DFT results

HfLi2Au2Hg [Cm] by DFT-PBEsol => volume per atom 17 Å³ per atom
tetragonal Zn2TeSe [#122] by PET-OMat-S (machine-learned potential) => volume per atom 26 Å³ per atom
tetragonal TaPt2Ni [#139] by DFT (r2SCAN) => volume per atom 15 Å³ per atom
orthorhombic Ni2ZnHgGa2 [#47], 1/1 superlattice by WC => volume per atom 16 Å³ per atom
NdSF [P4/nmm] by DFT (r2SCAN) => volume per atom 18 Å³ per atom; vs experiment: volume 17.88 Å³/atom (diffraction)
NaLiB2C2 [P-6m2], 4 + 4 superlattice by DFT (r2SCAN) => volume per atom 8 Å³ per atom
monoclinic Ti2SiGe [#14], 2/2 superlattice by DFT-PBEsol => volume per atom 15 Å³ per atom
tetragonal MnCo3Ga4 [#123] by BEEF-vdW => volume per atom 12 Å³ per atom
monoclinic HfTiWAl2Ga [#10], 2/2 superlattice by DFT-PBEsol => volume per atom 16 Å³ per atom
GdLuTi4Ir4 [P4/mmm], 1 + 1 superlattice by DFT-PBEsol => volume per atom 19 Å³ per atom
orthorhombic LiBaCaCuO4 [#25], 2/2 superlattice by DFT-PBEsol => volume per atom 13 Å³ per atom
trigonal Ba2PtCuBiSb [#156], 2/2 superlattice by DFT (r2SCAN) => volume per atom 31 Å³ per atom